Simulation summary

compound	symmetry	observed	theory	volume [Å³ per atom]
TiSnSi2O8	No. 143	-	MACE-MPA-0 (machine-learned potential)	19.5
ordered Ge0.5Sn0.5O2	No. 31	-	rigid-ion Morse (force field)	10.6
magnesium metavanadate (MgV2O6)	No. 12	volume = 11.28 Å³/atom (diffraction)	PET-OMAD-S (machine-learned potential)	13.1
Sn3S2Se4	R3	-	r2SCAN+D3(BJ)	25.2
molybdenum(VI) oxide (MoO3)	No. 191	MoO3 (Pnma): volume = 12.68 Å³/atom (293 K, diffraction)	PBE	15.2
Be2Cd3S4Te	No. 119	-	PET-OMAD-S (machine-learned potential)	21.5
Sn3Ge3Se3Te2S	No. 38	-	PBEsol	25.4
orthorhombic cesium lead bromide	-	volume = 39.83 Å³/atom (diffraction)	PET-MAD-S 1.6 (machine-learned potential)	38.5
Zn4TeSeS2	No. 111	-	PBEsol+D3(BJ)	22.0
fluorite calcium fluoride	-	volume = 13.58 Å³/atom (diffraction)	PET-MAD-S 1.6 (machine-learned potential)	13.5
Sn3PbTe4	No. 221	-	SevenNet-l3i5 (machine-learned potential)	33.6
4H-Cu	P63/mmc	Cu (Fm-3m): volume = 11.81 Å³/atom (diffraction)	PBEsol	11.3
yttrium nickel borocarbide (YNi2B2C)	No. 139	-	MACE-MPA-0 (machine-learned potential)	10.8
Sr2Pb2Bi2AsCl3	Cm	-	LDA	29.6
TiTaAlC	No. 164	-	SevenNet-l3i5 (machine-learned potential)	14.3
LaSO	No. 64	volume = 19.43 Å³/atom (diffraction)	r2SCAN	19.5
ordered Zr0.25Ti0.75O2	No. 121	-	MACE-MPA-0 (machine-learned potential)	10.8
MgHgS2	R3m	-	PBE	25.0
rock-salt ZrN	Fm-3m	volume = 11.99 Å³/atom (diffraction)	PET-OMat-S (machine-learned potential)	12.1
GaAlSbAs	No. 160	-	PET-MAD-S 1.6 (machine-learned potential)	25.8
K2PtSi2	No. 164	-	PET-OMat-S (machine-learned potential)	38.0
periclase (magnesium oxide)	-	volume = 9.34 Å³/atom (diffraction)	PBE	9.6
ordered Ga0.5Al0.5Sb	No. 115	-	PBE	30.1
LaY	No. 166	-	PET-OMat-S (machine-learned potential)	34.5